DFT results

GeSiC2 (space group P-4m2), biaxially strained by -2.25% in the (001) plane; SevenNet-0+D3(BJ) (machine-learned potential); energy relative to the unstrained cell: 10.45 meV/atom; mean in-plane stress, positive in tension: -6.876 GPa
PbIn2ZrO6 (space group R32), at a pressure of 1.5 GPa; r²SCAN; computed band gap: 2.29 eV
B2 AuCd; r²SCAN; density of states within about 0.2 eV of the Fermi level: 0.235 states/eV per atom; mean Fermi velocity: 15.83 10⁵ m/s; elastic constant C11: 105.2 GPa; elastic constant C12: 105.0 GPa; elastic constant C44: 42.94 GPa [experiment: C11 = 90.3 GPa (bcc, single crystal, ordered), C12 = 82.9 GPa (bcc, single crystal, ordered), C44 = 43.9 GPa (bcc, single crystal, ordered)]
YScInN3 (space group P3m1); r²SCAN; lowest optical phonon at the zone centre (negative if imaginary): 106.4 cm⁻¹
Mg3Se2S (space group Cmc2_1), biaxially strained by +1% in the (010) plane; PET-OMat-S (machine-learned potential); volume: 25.8 Å³ per atom
MgZn2O3 (space group P6_3mc); r²SCAN; volume: 11.8 Å³ per atom
ScNiO3 (space group P4mm), at a pressure of 1.5 GPa; PBEsol; lattice constant a: 3.565 Å; lattice constant c: 4.048 Å; density: 4.895 g/cm³; mean distance to the nearest neighbour: 1.898 Å; shortest distance from O to its first shell of neighbours: 1.814 Å; longest distance from O to its first shell of neighbours: 1.911 Å
PbSi5 (space group P3m1), uniaxial strain ∥ [0001]: +2.4%, transverse dimensions constant; PBEsol; mean distance to the nearest neighbour: 2.419 Å; shortest distance from Si to its first shell of neighbours: 2.363 Å; longest distance from Si to its first shell of neighbours: 2.699 Å
Ge3Si (space group P-6m2), uniaxial strain ∥ [0001]: +2%, transverse dimensions constant; LDA (remark: doubtful: the gap is so narrow that the bands may be crossed or inverted); computed band gap: 0.09 eV
SnSi6Ge7 (space group R3), +0.8% biaxial strain in the (0001) plane; GFN1-xTB (tight binding) (remark: doubtful: the result may have an error that comes from the set-up or the analysis); hole mass (harmonic mean over directions): 0.209 m_e
MnFeB8 (space group P2/m); PET-OMat-S (machine-learned potential); lowest optical phonon at the zone centre (negative if imaginary): 265.0 cm⁻¹
SnPt3Se8 (space group C2/m), biaxially strained by +2% in the (100) plane; PBE+D3(BJ); density of states within about 0.4 eV of the Fermi level: 0.239 states/eV per atom; energy relative to the unstrained cell: 7.870 meV/atom; mean in-plane stress, positive in tension: 2.974 GPa
BaSrFeH6 (space group F-43m), on the lattice of BaCaFeH6; PBEsol (remark: doubtful); static permittivity: 10.9
MnFe2 (space group Fmmm); MEAM (force field); lowest optical phonon at the zone centre (negative if imaginary): 102.2 cm⁻¹
Ga2Al2P3As (space group Amm2), shear strain of +5.4% between the [001] and [010] directions; GFN1-xTB (tight binding); energy relative to the unstrained cell: 9.038 meV/atom; shear stress: 2.505 GPa
Sn2SO, sheet; PBE; computed band gap: 1.51 eV
CoCuAl3 (space group I4mm), +2% equibiaxial strain in (001), other strain components zero; PBEsol; mean distance to the nearest neighbour: 2.522 Å; shortest distance from Co to its first shell of neighbours: 2.473 Å; longest distance from Co to its first shell of neighbours: 2.476 Å
InGaS2 (space group P-6m2); PBE+D3(BJ); volume: 23.7 Å³ per atom
W3Mo2N5 (space group Amm2); PBEsol; energy of formation: -0.41 eV per atom
GaScO3 (space group R32); PBEsol; computed band gap: 3.84 eV
gamma-InSe (space group R3m), +1.6% uniaxial strain along [11-20]; PBE+D3(BJ); lattice constant a: 4.040 Å; lattice constant c: 24.79 Å; density: 5.457 g/cm³; mean distance to the nearest neighbour: 2.661 Å; shortest distance from In to its first shell of neighbours: 2.660 Å; longest distance from In to its first shell of neighbours: 2.795 Å [experiment: unstrained InSe (rhombohedral, R3m): a = 4 Å (X-ray diffraction), density = 5.53 g/cm³]
alpha-GeTe (space group R3m); rVV10; shear modulus (Hill average): 21.31 GPa; Young's modulus (Hill average): 52.71 GPa; elastic constant C11: 82.23 GPa; elastic constant C12: 19.39 GPa; elastic constant C13: 20.31 GPa [experiment: shear modulus = 23.4 GPa (ultrasonic pulse-echo time of flight), Young's modulus = 50.9 GPa (resonant ultrasound spectroscopy at room temperature)]
YPdAlO4 (space group I4mm); MACE-MPA-0 (machine-learned potential); elastic constant C11: 285.6 GPa; elastic constant C12: 137.0 GPa; elastic constant C13: 8.15 GPa; elastic constant C33: 22.58 GPa; elastic constant C44: -5.05 GPa
Ga2AlN2P (space group P3m1), biaxially strained by +0.75% in the (0001) plane; r²SCAN; density of states within about 0.4 eV of the Fermi level: 0.047 states/eV per atom; energy relative to the unstrained cell: 1.412 meV/atom; mean in-plane stress, positive in tension: 2.135 GPa